Simulation summary

HSE12 run on chalcopyrite copper gallium telluride finished: theoretical widest gap in the density of states around E_F = 1.760 eV, theoretical energy separation between the highest filled and lowest empty states = 1.760 eV [experimental value: band gap 1.24 eV (chalcopyrite, direct)]
HISS run on ZnFePO5 (P-1), neutral Fe vacancy (site 2 of 2), 32-atom cell finished: theoretical widest gap in the density of states around E_F = 2.248 eV, theoretical energy separation between the highest filled and lowest empty states = 2.248 eV, total spin moment per cell = 4 Bohr magnetons, largest local magnetic moment (spin contribution) = 3.565 Bohr magnetons
HSE06 run on B5P2AsSb2 (#160) finished: theoretical widest gap in the density of states around E_F = 0.998 eV, theoretical energy separation between the highest filled and lowest empty states = 0.998 eV
HSE06 run on TlAgS (#62), neutral Cu_i, supercell size: 24 atoms finished: theoretical widest gap in the density of states around E_F = 1.111 eV, theoretical energy separation between the highest filled and lowest empty states = 0.000 eV
DD-PBE0 run on InBa3Se4Cl (#140), neutral V_Cl, supercell size: 36 atoms (remark: doubtful: the result may owe much to the strain of another method's geometry) finished: theoretical widest gap in the density of states around E_F = 2.566 eV, total spin moment per cell = 1 Bohr magnetons, largest local magnetic moment (spin contribution) = 0.021 Bohr magnetons
SCAN0 run on HfCuScSe4 (#74), Co_Cu, 1 of 4 replaced (remark: doubtful: the moment doesn't fit the electron count, so bands are partly filled on this k-mesh) finished: theoretical widest gap in the density of states around E_F = 0.889 eV, theoretical energy separation between the highest filled and lowest empty states = 0.000 eV, total spin moment per cell = 2.5 Bohr magnetons, largest local magnetic moment (spin contribution) = 2.415 Bohr magnetons
HSE06 run on rock-salt SrO (Fm-3m), H substituting for O, 1 in 16 finished: theoretical widest gap in the density of states around E_F = 4.657 eV, theoretical energy separation between the highest filled and lowest empty states = 0.000 eV [experimental value: undoped SrO (Fm-3m): band gap 5.8 eV]
HSE06 run on rhombohedral TaBiBa2O6, Al_Ta, 1 of 4 replaced finished: theoretical widest gap in the density of states around E_F = 1.640 eV, theoretical energy separation between the highest filled and lowest empty states = 1.021 eV [experimental value: TaBiBa2O6 (R-3): band gap 3.2 eV (film, 40 nm, optical absorption)]